MoSe₂ (molybdenum diselenide), ultrathin sheet | HSE06@PBE | ionization potential (IP): 5.41 eV
CuSiP₂ (I4̄2d) | PET-OMat-S (machine-learned potential) | ΔH_f: -0.14 eV atom⁻¹
WHfO₄ (Pc), under uniaxial strain of +3% in the [001] direction, other dimensions fixed | DFT-PBE | D(E) averaged from about 0.4 eV below to about 0.4 eV above E_F: 0.379 states/eV per atom | E_strain: 11.49 meV per atom | stress along the uniaxial loading direction (positive for tension): 10.92 GPa
W₄VSi₁₀ (I4/mmm) | PET-OMAD-S (machine-learned potential) | ΔH_f: -0.46 eV atom⁻¹
B2 MgAu (Pm3̄m) | DFT-PBE | D(E) averaged from about 0.2 eV below to about 0.2 eV above E_F: 0.280 states/eV per atom | average band velocity magnitude at E_F: 12.98 10⁵ m/s
Sr₂RbAsI₂ (P6̄m2) | PET-OMAD-S (machine-learned potential) | bulk modulus K: 21 GPa
Zr₂LaNaO₆ (Imm2), [010] axis strained uniaxially by -1% | HSE06@PBE | calculated VBM–CBM gap: 5.67 eV
W2SeTe3 (P3m1) | HSE06@PBE | calculated smallest direct gap: 1.427 eV
Co₇Fe (Fmmm), -1% (010) biaxial strain | DFT-PBE | D(E) averaged from about 0.2 eV below to about 0.2 eV above E_F: 1.059 states/eV per atom | spin polarization near E_F: -71.79 % | largest on-site spin moment: 2.652 μ_B | E_strain: 1.898 meV per atom | half-trace of the in-plane stress tensor (compression negative): -2.539 GPa
brucite H2MgO2 (P-3m1) | rVV10 | bulk modulus K: 58 GPa [experimental value: bulk modulus = 39.6 GPa (brucite)]
graphite (C) (P63/mmc) | rev-vdW-DF2 | volume per atom: 8.7 Å³ per atom [experimental value: volume = 8.82 Å³/atom (diffraction)]
BiSbSe2Te, sheet, +1.5% biaxial strain in its plane | HSE06@PBE | CBM depth below vacuum: 4.65 eV